We ran PET-OMat-S+D3(BJ) (machine-learned potential) on CsK2O8ScV2 (P-3m1, trigonal) (under uniaxial strain of -3% in the [11-20] direction) and found that its mean atomic volume is 16.1 Å3/atom.
Measurements on unstrained GeO2 (P42/mnm) find a volume of 9.22 Å³/atom (diffraction). We ran PET-OMAD-S (machine-learned potential) on rutile GeO2 (under uniaxial strain of +0.75% in the [001] direction) and found that its mean atomic volume is 9.4 Å3/atom.
Measurements on SZn (F-43m) find a volume of 19.78 Å³/atom (diffraction). We ran PET-OMat-S (machine-learned potential) on zinc-blende SZn (F-43m, cubic) and found that its mean atomic volume is 20.2 Å3/atom.
We ran SevenNet-0 (machine-learned potential) on SiSn (Cm) and found that its mean atomic volume is 27.2 Å3/atom.
When ordered Cd0.25Zn0.75Te (P3m1, trigonal) is calculated with bond-order (force field), the mean atomic volume is 28.9 Å3/atom.
We ran SevenNet-0 (machine-learned potential) on O4ScTa (P21/c, monoclinic) and found that its mean atomic volume is 12.0 Å3/atom.
When ordered Si0.125Ge0.875 (P-43m, cubic) is calculated with MACE-MPA-0 (machine-learned potential), the mean atomic volume is 22.9 Å3/atom.
We ran MACE-MPA-0 (machine-learned potential) on Ba2FeMoSe6 (I4/m, tetragonal) (external pressure of 4.5 GPa) and found that its mean atomic volume is 24.0 Å3/atom.